As measured, unstrained MgTe (P63mc) has a volume of 32.42 Å³/atom (diffraction). According to DFT-r2SCAN, MgTe (F-43m) (+0.8% uniaxial strain along [001]) has a cell volume per atom of 33.8 Å^3/atom.

At the DFT (LDA) level, Cu3Mg2S4Te (R3m) (-1.5% [0001] uniaxial strain) shows a cell volume per atom of 20.0 Å^3/atom.

According to DFT (LDA), I4InNa2Tl (P2/m) has a cell volume per atom of 35.1 Å^3/atom.

At the AM05 level, Ba2CdS4Sr (P2/m) shows a cell volume per atom of 27.7 Å^3/atom.

In experiments on Ag3RbSe2 (C2/m), the volume is 24.75 Å³/atom (diffraction). At the DFT-PBEsol level, Ag3RbSe2 (P-3m1) shows a cell volume per atom of 29.8 Å^3/atom.

At the PET-OMat-S (machine-learned potential) level, Sc2Se3 (scandium(III) selenide) (Immm) shows a cell volume per atom of 24.8 Å^3/atom.

At the DFT-r2SCAN level, MgPdTe (F-43m) shows a cell volume per atom of 21.4 Å^3/atom.

According to MACE-MPA-0 (machine-learned potential), Al2Mn3Sn (P-3m1) has a cell volume per atom of 14.6 Å^3/atom.

According to TM, NaBC (P63/mmc) (-1.5% biaxial strain in the (0001) plane) has a cell volume per atom of 9.1 Å^3/atom.

At the DFT-r2SCAN level, In2Ga5P3As4 (R3m) shows a cell volume per atom of 23.2 Å^3/atom.

According to DFT (LDA), Zr3S2Se4 (P-3m1) has a cell volume per atom of 22.9 Å^3/atom.

According to SevenNet-0+D3(BJ) (machine-learned potential), BeTe (F-43m) has a cell volume per atom of 21.8 Å^3/atom.

According to DFT-PBEsol, As2HfNi2 (P-3m1) has a cell volume per atom of 15.5 Å^3/atom.

At the MACE-MPA-0+D3(BJ) (machine-learned potential) level, Ca2AsPS6 (R3) shows a cell volume per atom of 23.0 Å^3/atom.

At the DFT-PBEsol level, AuCu2In (P4/mmm) shows a cell volume per atom of 15.0 Å^3/atom.

At the DFT-PBEsol level, Br2CdCl2K2 (I4/mmm) shows a cell volume per atom of 31.0 Å^3/atom.

In experiments on OZr3 (R-3c), the volume is 17.83 Å³/atom (diffraction). At the SevenNet-l3i5 (machine-learned potential) level, OZr3 (R-3c) shows a cell volume per atom of 18.2 Å^3/atom.

According to PBEsol+D3, AsMg2Rb2Sb (P4mm) has a cell volume per atom of 29.9 Å^3/atom.

According to AM05, AlSe (aluminum monoselenide) (Fm-3m) has a cell volume per atom of 19.7 Å^3/atom.

According to DFT-PBEsol, MgSe2Ti3Zr3 (P-62m) has a cell volume per atom of 17.9 Å^3/atom.

At the DFT-r2SCAN level, GaIn4P5 (I-4) shows a cell volume per atom of 24.6 Å^3/atom.

According to DFT-PBEsol, Be2Cd6Se5Te3 (P3m1) has a cell volume per atom of 27.3 Å^3/atom.

According to PET-OMAD-S (machine-learned potential), Ca2O8Pb3 (C2/m) (under 15 GPa pressure) has a cell volume per atom of 13.5 Å^3/atom.

In experiments on unstrained FeSi2 (P4/mmm), the volume is 12.47 Å³/atom (diffraction). At the LAK level, FeSi2 (iron disilicide) (P4/mmm) (-2% [001] uniaxial strain) shows a cell volume per atom of 12.2 Å^3/atom.